Simulation summary

formula, space group, functional, result, experimental value
BaCo2Si2O7, No. 15, r2SCAN+U, shear modulus 37 GPa; Young's modulus E 94 GPa, -
ScTe2, Pnma, r2SCAN+U+rVV10, magnetic moment per atom 0.00 Bohr magnetons per atom, -
Rh7Ir2, No. 162, "r2SCAN, from the optical spectrum", intraband plasma frequency 8.20 eV, -
Fe2P-type Pd2Ge, -, r2SCAN+rVV10, second-largest principal plasma energy ħω_p as a fraction of the largest 0.82; flat-surface solar absorptance 44 %; light transmittance τ_v of a layer of thickness 10 nm under daylight illumination 17 %; plasmonic quality factor −ε_1/ε_2 at 633 nm 0.00; power reflection coefficient at 633 nm 53 %; polarised reflectance contrast ΔR at 633 nm 0 points, -
α-Cu3V2O8, P-1, Boltzmann equation in the hybrid HSE06, HSE06 BTE fraction of phonon thermal conductivity arising from intermode tunneling at 300 K 4.61 %; mean relative phonon linewidth at 300 K (HSE06) 1.7 %, -
PtAl5, No. 140, r²SCAN, shear modulus 64 GPa; Young's modulus E 162 GPa, -
Sc3Zr3N4, No. 12, isotropic Eliashberg theory in r2SCAN, superconducting transition temperature from isotropic Eliashberg theory 1.6 K, -
Cd3Se2S, No. 36, r2SCAN+rVV10, "r2SCAN phonon thermal conductivity in the a direction at 300 K from Boltzmann transport theory 4.60 W m-1 K-1; b-axis lattice thermal conductivity at 300 K from the Boltzmann transport equation with r2SCAN 4.51 W m-1 K-1; c-axis lattice thermal conductivity at 300 K from the Boltzmann transport equation with r2SCAN 4.81 W m-1 K-1; phonon mean free path at which the normalized cumulative κ_L reaches 0.5 (BTE with r2SCAN, T = 300 K) 137.2 nm; isotope-pure κ_ph at T = 300 K, averaged over directions (BTE, r2SCAN) 4.70 W m-1 K-1; proportion of heat-carrying phonon scattering due to four-phonon interactions in an r2SCAN BTE calculation at 300 K 41.9 %", -
CdZn2Te3, No. 9, "an independent-particle absorption spectrum (r2SCAN, shifted to HSE06's gap)", calculated absorption onset relative to the band gap 0.04 eV, -
ZnHfO3, No. 148, PBE0, formation enthalpy -2.69 eV atom⁻¹, -
NaCl-type TbTe, -, GGA-PBEsol, formation enthalpy -1.37 eV atom⁻¹, "formation enthalpy = -340 kJ/mol (powder, 298 K, EMF of concentration cells)"
Y2CS, R-3m, r2SCANh, magnetic moment per atom 0.00 Bohr magnetons per atom, -
Sc6Fe2Cd, No. 71, r²SCAN, V/N 20.9 Å³ per atom, -
Ba2Sr3Nb10O30, P1, r²SCAN, formation enthalpy -3.10 eV atom⁻¹, -
Bi(N3)3(1-11), No. 2, r2SCAN+D4, surface energy γ 0.31 J m-2, -
LuBeGe, No. 187, r2SCAN+rVV10, magnetic moment per atom 0.00 Bohr magnetons per atom, -